compound; symmetry; case; theory; volume [Å³/atom]; measured
dihafnium silicide; I4/mcm; -; DFT (LDA); 17.7; -
CuHg2GaSe4; I-4; no spin; DFT-r2SCAN; 25.4; -
monoclinic copper germanium sulfide; -; -; DFT-HSE06; 18.6; -
K2MgGeTe4; I-42m; -; r2SCAN+rVV10; 32.5; -
WMoC2; P-6m2; -; DFT-r2SCAN; 10.4; -
Bi4As3Te; Pm; -; r2SCAN+rVV10; 29.3; -
Zn2InSb5; Cm; -; r2SCAN+rVV10; 26.5; -
In2MoO6; P321; -; r2SCAN+U+rVV10; 12.1; -
L12 TaIr3; -; -; DFT-r2SCAN; 14.8; volume 14.70 Å³/atom (diffraction)
TiSi2O6; C2/c; -; r2SCAN+rVV10; 11.5; -
AcIr3Ga2; P6/mmm; -; DFT-r2SCAN; 18.1; -
CoThCl; R-3m; -; r2SCAN+rVV10; 23.2; -
Cd3TeS2; Cmc2_1; -; r2SCAN+rVV10; 27.9; -
Rb2CdSnTe4; I-42m; -; DFT-r2SCAN; 37.4; -
LT-zirconium molybdate; -; -; DFT-r2SCAN; 18.1; volume 17.87 Å³/atom (diffraction)
Y8Si24O; Pm; no spin; DFT-r2SCAN; 17.4; -